Calculated properties

r2SCAN run on Cs3CuTi2O6 [#1] finished: K0 = 15 GPa
r2SCAN run on SrUO4 [Cmmm] finished: heat of formation = -3.36 eV/atom; vs expt.: SrUO4 (Pbcm): formation enthalpy = -1985 kJ/mol (calorimetry)
r2SCAN, without spin-orbit coupling, over all directions run on BiAlO3 [#26] finished: me* = 0.35 m_e
HSEsol run on Hf4AsN4Te [#2] finished: computed energy band gap = 1.61 eV
r2SCAN+rVV10 run on In4SiTe3Se [#205] finished: net magnetic moment μ = 0.00 μ_B/atom
r2SCAN run on half-Heusler HfIrAs finished: K0 = 178 GPa
r2SCAN run on Na2Ir3O9 [#63] finished: volume per atom = 12.1 Å³/atom
PBEsol run on CuPt-type PtAg finished: heat of formation = -0.05 eV/atom
r2SCAN run on (001) MnFe6Co4Al surface [#51] finished: E_surf = 1.39 J m⁻²
r2SCAN run on BiTeO4 [#9] finished: modulus of rigidity (G) = 40 GPa, Young's modulus of elasticity = 103 GPa
r2SCAN run on Bi16AuZr15O56 [#1] finished: mass density = 7.37 g/cm³, atomisation energy per atom = 5.69 eV/atom
r2SCAN run on Pd3AuS4 [#65] finished: modulus of rigidity (G) = 17 GPa, Young's modulus of elasticity = 48 GPa
r2SCAN run on LaTh2NbO8 [#121] finished: modulus of rigidity (G) = 45 GPa, Young's modulus of elasticity = 122 GPa
r2SCAN run on Ir [P-3m1] finished: net magnetic moment μ = 0.00 μ_B/atom
PBEsol run on Zr4Nb4Si8Sb4Se3S [#99] finished: net magnetic moment μ = 0.00 μ_B/atom
HSE06 run on Li10Mg(PO4)4 [#6] finished: volume per atom = 10.1 Å³/atom
HSE06 run on Ca3Ta4O12F2 [#166] finished: computed smallest valence-to-conduction band separation at the same k-point = 5.40 eV, mass density = 6.30 g/cm³, formation energy with respect to competing phases = 19 meV per atom
r2SCAN+rVV10 run on Er10ZrCoNi7Bi11 [#1] finished: modulus of rigidity (G) = 51 GPa, Young's modulus of elasticity = 129 GPa
r2SCAN run on Ti3CdB5 [#164] finished: net magnetic moment μ = 0.00 μ_B/atom
HSE06 run on TiCuAuIn [F-43m], no spin finished: mass density = 10.55 g/cm³
r2SCAN+rVV10 run on Tl7ReP8O16F16 [#12] finished: mass density = 5.18 g/cm³, formation energy with respect to competing phases = 168 meV per atom, atomisation energy per atom = 4.49 eV/atom
r2SCAN run on CsAl3Si2F18 [#156] finished: K0 = 24 GPa
r2SCAN+U run on (201) HgV2O6 surface [#12], on: cation finished: E_ads(H2O) on a metal or metalloid ion = -0.43 eV, E_ads(NH3) on a metal or metalloid ion = -0.73 eV, ΔΔE_ads(H2O − NH3) at a metal/metalloid ion site = 0.29 eV
r2SCAN run on Sr3Y8PdF32 [#8] finished: volume per atom = 13.7 Å³/atom